First-principles data

Compound; Space group; System; measured; Method; Remark; Result
Pb2SSe; R-3m; -; -; LDA; -; formation energy from the elements -0.57 eV/atom
CeVO4; I41/amd; -1.6% biaxial strain in the (100) plane; -; PBE; doubtful; "density of states N(E) averaged over approximately EF ± 0.4 eV 0.754 states/eV per atom; spin polarisation of the electronic states near the Fermi level 83.46 %"
NiCdO4; Imma; -; -; PET-OMAD-S (machine-learned potential); -; bulk elastic modulus 41 GPa
GaBNP; P3m1; -; -; PBE; -; lowest Γ-point phonon frequency excluding acoustic modes (imaginary reported as negative) 158.1 cm^-1
InNbZr2H6; Amm2; at 1.5 GPa; -; rVV10; -; density of states N(E) averaged over approximately EF ± 0.2 eV 0.420 states/eV per atom
Mg2Cd3STe4; Cm; -0.8% uniaxial strain along [010]; -; PBE; -; "largest Cd–ligand distance in the first coordination shell 2.868 Å; avg. transverse strain εT 0.272 %"
CuPt-type InAlP2; -; at 2 GPa; In0.5Al0.5P (zincblende random alloy, F-43m): smallest direct gap = 2.6 eV (film, low-temperature optical absorption); GW (G0W0@PBEsol); -; theoretical smallest valence-to-conduction band gap at the same k-point 2.496 eV
tetragonal Ruddlesden-Popper Sr3Hf2O7; -; -; -; PBE; -; "density 6.775 g cm⁻³; nearest-neighbor distance averaged over all atoms 2.200 Å; lattice parameter a 4.130 Å; lattice parameter c 21.03 Å; average of the 6 shortest interatomic distances from the Hf site 2.072 Å"
SnC; P63mc; +2% biaxial strain in the (0001) plane; -; GLLB-SC; -; electron band mass 0.07 mₑ
Al3GaN4; Pm-3m; -; -; PET-OMat-S (machine-learned potential); -; V/N 8.8 A^3/atom
NbTaV2Si4; Pmm2; -; -; r2SCAN; -; density of states N(E) averaged over approximately EF ± 0.2 eV 0.371 states/eV per atom
MgC2; C2/c; -; -; RPBE; -; V/N 12.8 A^3/atom